Simulation summary

* CsRbPdC2 (P3m1): r2SCAN+rVV10 volume 27.3 Å³/atom
* BaYLiTe3 (P21/m): MACE-MPA-0 (machine-learned potential) lowest optical phonon at the zone centre (negative if imaginary) 34.53 cm⁻¹
* Ba3Mg6Pt3Ag2Au (Fmm2), biaxial ε_∥ = +1.5%, (010) plane: r2SCAN+SOC (remark: doubtful: the average over energy may be far from the value at the Fermi level itself, and can even change the other way) density of states within about 0.4 eV of the Fermi level 0.420 states/eV per atom
* TcPt3O6 (Cmmm): SOGGA volume 11.1 Å³/atom
* C26H12Se8 (P-1): HSE06+D3(BJ) calculated smallest direct gap 2.312 eV, hole mass (harmonic mean over directions) 1.917 m_e
* RbCoBiCl6 (P312), nonmagnetic calculation: SCAN (remark: doubtful: it includes the strain energy of another functional's geometry) energy relative to the ferromagnetic start 1050 meV per Co atom
* Ti2TaNbNi2Al10 (I4/mmm): r2SCAN meta-GGA density of states within about 0.4 eV of the Fermi level 0.638 states/eV per atom, spin polarisation near the Fermi level 5.46 %, shear modulus (Hill average) 82.22 GPa, Young's modulus (Hill average) 204.3 GPa, elastic constant C11 305.3 GPa, elastic constant C12 24.27 GPa
* ScInGaCrO6 (R3): PET-OMat-S (machine-learned potential) volume 11.4 Å³/atom
* BaSbO3 (C2/m): DFT (PBEsol) static dielectric constant 38.8
* C13H9NSe (P212121): HSE06+D3(BJ) volume 10.5 Å³/atom [observed: volume 10.91 Å³/atom (163 K, diffraction)]
* Ca2HgO3 (Immm): DFT-LDA (remark: doubtful) hole mass (harmonic mean over directions) 1.036 m_e
* ilmenite-type manganese metagermanate, biaxial ε_∥ = -1%, (0001) plane: r2SCAN+rVV10 magnetic moment 0.00 μB/atom
* Zr2NbReS8 (Imm2), -0.75% strain applied along the [001] axis: rVV10 calculated band gap 0.00 eV
* Co3Ag4Cu5 (P3m1): SevenNet-0 (machine-learned potential) bulk modulus 113 GPa
* VReNbS6 (Cm): PBEsol+DMFT largest lasting moment of a d shell in the paramagnet 0.341 μB, largest instantaneous moment of a d shell 1.802 μB, mass enhancement of the quasiparticles 1.248
* scandium oxide (Sc2O3) (Pbca): SevenNet-0 (machine-learned potential) volume 11.7 Å³/atom [observed: Sc2O3 (Ia-3): volume 11.80 Å³/atom (diffraction)]
* CrV3 (P4/nmm): SevenNet-l3i5 (machine-learned potential) bulk modulus 201 GPa
* AlBNP (C2/m), at 10 GPa: r2SCAN+rVV10 electron effective mass 0.48 m_e
* thallium hexachlorostannate (Tl2SnCl6) (Fm-3m), +1.5% biaxial strain in (001), no Poisson relaxation: DFT (PBEsol) (remark: without LO-TO splitting) highest zone-center phonon 303 cm-1
* Rb2PbSe2O8 (R-3m): DFT (PBEsol) lowest optical phonon at the zone centre (negative if imaginary) -36.63 cm⁻¹, mean electronic relative permittivity 3.331, long-wavelength refractive index (mean over directions) 1.825, birefringence (extraordinary less ordinary index) -0.110
* C8H8I4 (P21/c), +2% strain applied along the [010] axis: r2SCAN meta-GGA calculated smallest direct gap 2.743 eV
* HfSn3S7Se (R3m): HSE06 hybrid DFT electron effective mass 0.41 m_e
* YRuPO (P4/nmm), -0.5% biaxial strain in the (001) plane: PBEsol+DMFT largest lasting moment of a d shell in the paramagnet 0.047 μB, largest instantaneous moment of a d shell 1.441 μB, mass enhancement of the quasiparticles 1.088
* Sb2STe2 (P2/m), -1% strain applied along the [010] axis: HSE06+D3 onset of strong absorption (10 per μm) 1.159 eV, reflectance at 589 nm 56.71 %, refractive index at 589 nm 5.266, extinction coefficient at 589 nm 3.066, refractive index at 193 nm 1.153, extinction coefficient at 193 nm 1.795
* B1 cadmium oxide: vdW-DF2 bulk modulus 112 GPa [observed: bulk modulus 147 GPa (powder, high-pressure X-ray diffraction)]
* ordered Cd0.4Hg0.2Zn0.4Te (R3m), R3m ordered phase, 10% dissimilar pairs: r2SCAN meta-GGA energy relative to the R3m order with 20% unlike pairs -0.267 meV/atom
* As2SO2 (P1): HSE06+D3 volume 20.3 Å³/atom
* CaTiSeO6 (P-31c): SevenNet-0 (machine-learned potential) transverse speed of sound in a polycrystal 3.408 km/s, elastic Debye temperature 490.1 K
* ZrVS4 (P-3m1): rVV10 density 3.650 g/cm³, mean distance to the nearest neighbour 2.497 Å, lattice constant a 3.529 Å, lattice constant c 11.41 Å, mean distance from the Zr site to its 6 nearest neighbours 2.555 Å
* SrCaZnS3 (Cmcm): HSE12s calculated smallest direct gap 3.635 eV
* Sc2Ti2O7 (Fd-3m): HSE12s calculated smallest direct gap 4.415 eV
* TiP-type HfAs (P63/mmc), +1% biaxial strain in the (0001) plane: DFT (PBEsol) reflectance at 589 nm 49.10 %, refractive index at 589 nm 2.763, extinction coefficient at 589 nm 2.748, refractive index at 193 nm 1.909, extinction coefficient at 193 nm 2.387